DFT results

We ran PBE on substitutional manganese on the titanium site in C14 Laves phase TiFe<sub>2</sub> (P6<sub>3</sub>/mmc, #194) (with 25% manganese) (remark: doubtful) and found that its cell length a is 4.742 Å, its lattice constant c is 7.734 Å, its mean dopant-site bond length (CN = 16) is 2.802 Å and its volume change per atom is -1.301 %.
We ran r2SCAN on B1 hafnium nitride and found that its cell length a is 4.511 Å, its D<sub>calc</sub> is 13.93 g/cm³, its mean distance to the closest neighbouring atom is 2.256 Å and its smallest interatomic separation is 2.256 Å. Measurements on it find a = 4.521 Å (rocksalt, diffraction) and a density of 14 g/cm³.
When Nb substituting for Mo (site 1 of 4) in TiMo7 (Cmmm) (7.14% Nb) is calculated with r2SCAN, the cell length a is 6.332 Å, the b is 8.920 Å, the lattice constant c is 4.470 Å, the mean dopant-site bond length (CN = 8) is 2.752 Å and the volume change per atom is 0.879 %.
When Pt substituting for Hf in a sheet of HfSe2 (1 in 12) is calculated with PBEsol, the cell length a is 3.686 Å, the separation of the outermost nuclei along the surface normal is 3.152 Å, the mean dopant-site bond length (CN = 6) is 2.550 Å and the relative variation of the area per atom is -1.107 %.
We ran PBEsol on substitutional lead on the mercury site (site 2 of 2) in edgarbaileyite (Hg<sub>6</sub>Si<sub>2</sub>O<sub>7</sub>) (site fraction 1/12) (remark: doubtful) and found that its cell length a is 12.09 Å, its b is 7.625 Å, its mean shortest interatomic distance from the doping site is 2.287 Å and its volume change per atom is 0.391 %.
We ran PBE on C15 MgZn<sub>2</sub> (Fd-3m, #227) and found that its cell length a is 7.385 Å.
When As substituting for Ge (site 4 of 4) in Si3Ge2Sn (P3m1) (1 in 12) is calculated with PBEsol, the cell length a is 4.041 Å, the lattice constant c is 19.71 Å, the mean dopant-site bond length (CN = 4) is 2.540 Å and the volume change per atom is 0.353 %.
When substitutional gallium on the aluminum site in α2-trititanium aluminide (site fraction 1/6) is calculated with r2SCAN, the cell length a is 5.743 Å, the lattice constant c is 4.630 Å, the mean dopant-site bond length (CN = 12) is 2.847 Å and the volume change per atom is -0.371 %.
When substitutional phosphorus on the sulfur site in hafnium oxysulfide (HfOS) (P2<sub>1</sub>3, #198) (site fraction 1/8) is calculated with PBEsol, the cell length a is 5.634 Å, the mean dopant-site bond length (CN = 11) is 2.908 Å and the volume change per atom is 0.269 %.
When a substitutional palladium atom in copper (Cu) (site fraction 1/27) is calculated with PBE, the cell length a is 3.647 Å, the mean dopant-site bond length (CN = 12) is 2.608 Å and the volume change per atom is 1.276 %.
We ran PBE on Au<sub>2</sub>Ni<sub>3</sub>Sn<sub>2</sub> (C2/m, #12) and found that its cell length a is 12.04 Å, its b is 4.051 Å, its lattice constant c is 5.282 Å, its D<sub>calc</sub> is 10.96 g/cm³, its mean distance to the closest neighbouring atom is 2.595 Å and its angle between the a and c axes of the conventional cell is 108.2 degrees.
When substitutional sulfur on the oxygen site in cesium peroxide (CsO) (Immm, #71) (site fraction 1/16) is calculated with r2SCAN, the cell length a is 4.387 Å, the b is 6.544 Å, the lattice constant c is 7.642 Å, the mean shortest interatomic distance from the doping site is 1.685 Å and the volume change per atom is 3.776 %.
When FeNi<sub>2</sub> (I4/mmm, #139) is calculated with PBE, the cell length a is 2.513 Å, the lattice constant c is 10.60 Å, the D<sub>calc</sub> is 8.597 g/cm³, the mean distance to the closest neighbouring atom is 2.504 Å and the smallest interatomic separation is 2.504 Å. In experiments on FeNi2 (awaruite, Pm-3m), the density is 8.1 g/cm³ (natural mineral, specific gravity, minor Co, S and SiO2).
We ran PBE on SnS2 (Fd-3m) and found that its cell length a is 10.56 Å, its D<sub>calc</sub> is 4.129 g/cm³, its mean distance to the closest neighbouring atom is 2.605 Å and its smallest interatomic separation is 2.605 Å. In experiments on SnS2 (P-3m1), the density is 4.5 g/cm³ (288 to 298 K).
When B1 indium arsenide is calculated with PBE, the cell length a is 5.752 Å, the D<sub>calc</sub> is 6.621 g/cm³, the mean distance to the closest neighbouring atom is 2.876 Å and the smallest interatomic separation is 2.876 Å. When InAs (F-43m) is measured, the density is 5.672 g/cm³ (single crystal, 293 K).
We ran PBE on NbFeSb (F-43m) and found that its cell length a is 5.956 Å. Experimentally, NbFeSb (F-43m) has a = 5.949 Å (polycrystal, 95.1% dense, X-ray diffraction).
When FeSbS (P21/c) is calculated with PBEsol, the cell length a is 5.974 Å, the b is 5.843 Å, the lattice constant c is 5.960 Å, the D<sub>calc</sub> is 7.261 g/cm³, the mean distance to the closest neighbouring atom is 2.293 Å and the angle between the a and c axes of the conventional cell is 112.8 degrees. In the lab, FeSbS (P21/c) shows a = 6.049, b = 5.934, c = 6.051 Å (single crystal, single-crystal X-ray diffraction, on the paper's own axes) and a density of 6.95 g/cm³ (arsenopyrite type, 298 K, X-ray density).
When ferric oxide (Fe<sub>2</sub>O<sub>3</sub>) (R-3c, #167) is calculated with PBEsol, the cell length a is 4.698 Å, the lattice constant c is 13.19 Å, the D<sub>calc</sub> is 6.312 g/cm³, the mean distance to the closest neighbouring atom is 1.868 Å and the smallest interatomic separation is 1.868 Å. Experiment gives Fe2O3 (rhombohedral, R-3c) a density of 5.2749 g/cm³ (300 K).
When FePtSi<sub>4</sub> (R-3m, #166) is calculated with PBEsol, the cell length a is 3.794 Å, the D<sub>calc</sub> is 7.124 g/cm³, the mean distance to the closest neighbouring atom is 2.308 Å and the smallest interatomic separation is 2.243 Å.
When Co2Si (Pnma) is calculated with PBEsol, the cell length a is 4.807 Å, the b is 3.670 Å, the lattice constant c is 6.972 Å, the D<sub>calc</sub> is 7.880 g/cm³, the mean distance to the closest neighbouring atom is 2.280 Å and the smallest interatomic separation is 2.269 Å. In the lab, it shows a = 4.906, b = 3.729, c = 7.09 Å (powder, Guinier X-ray diffraction, on the paper's own axes) and a density of 7.28 g/cm³ (273 K).
When BeCdSi2P4 (I-4) is calculated with PBE, the cell length a is 5.396 Å and the lattice constant c is 10.53 Å.
When Sn substituting for As in CoAs (Pnma) (1 in 16) is calculated with PBE, the cell length a is 5.284 Å, the b is 3.514 Å, the lattice constant c is 5.885 Å, the mean dopant-site bond length (CN = 6) is 2.547 Å and the volume change per atom is 1.408 %.
When substitutional chlorine on the oxygen site in rhodium dioxide (RhO<sub>2</sub>) (P4<sub>2</sub>/mnm, #136) (site fraction 1/16) is calculated with PBE, the cell length a is 4.602 Å, the lattice constant c is 3.143 Å, the mean dopant-site bond length (CN = 3) is 2.210 Å and the volume change per atom is 4.339 %.
When substitutional titanium on the manganese site in manganese diboride (MnB<sub>2</sub>) (P6/mmm, #191) (site fraction 1/8) is calculated with PBEsol, the cell length a is 2.981 Å, the lattice constant c is 2.941 Å, the mean dopant-site bond length (CN = 12) is 2.284 Å and the volume change per atom is 1.665 %.
We ran r2SCAN on RuCuAl (F-43m, #216) and found that its cell length a is 5.629 Å, its D<sub>calc</sub> is 7.135 g/cm³, its mean distance to the closest neighbouring atom is 2.437 Å and its smallest interatomic separation is 2.437 Å.
We ran PBE+D3(BJ) on substitutional gallium on the tin site in ZrSnSe<sub>4</sub> (P2/m, #10) (biaxial strain: -3%, strain plane: (100) ({0001} in the hexagonal basis), doping level: 1 in 4) and found that its cell length a is 6.050 Å, its b is 3.657 Å, its lattice constant c is 6.509 Å, its mean dopant-site bond length (CN = 6) is 2.631 Å and its volume change per atom is -1.406 %.
When substitutional tantalum on the iridium site in rutile-type iridium oxide (site fraction 1/8) is calculated with PBEsol, the cell length a is 4.535 Å, the lattice constant c is 3.149 Å, the mean dopant-site bond length (CN = 6) is 1.980 Å and the volume change per atom is 1.725 %.
We ran PBE on substitutional tungsten on the niobium site in NbAsP (C2/m, #12) (with 8.33% tungsten) and found that its cell length a is 9.115 Å, its b is 3.333 Å, its lattice constant c is 7.728 Å, its mean dopant-site bond length (CN = 9) is 2.657 Å and its volume change per atom is -0.544 %.
When Ga4Al12SiN15 (R3m) is calculated with PBEsol, the cell length a is 12.68 Å and the lattice constant c is 7.772 Å.
We ran PBEsol on substitutional lanthanum on the magnesium site (site 1 of 2) in ordered Mg<sub>0.5</sub>Zn<sub>0.5</sub>O (R3m, #160) (site fraction 1/8) and found that its cell length a is 3.291 Å, its lattice constant c is 31.90 Å, its mean dopant-site bond length (CN = 4) is 2.237 Å and its volume change per atom is 4.991 %.
We ran PBEsol on TiMoN (C2/c) and found that its cell length a is 5.931 Å, its b is 8.044 Å and its lattice constant c is 4.137 Å.
When Bi substituting for Sn (site 2 of 3) in CdSn5O6 (Pmm2) (1 in 10) is calculated with PBE, the cell length a is 3.877 Å, the b is 11.61 Å, the lattice constant c is 4.879 Å, the mean dopant-site bond length (CN = 4) is 2.250 Å and the volume change per atom is -1.969 %.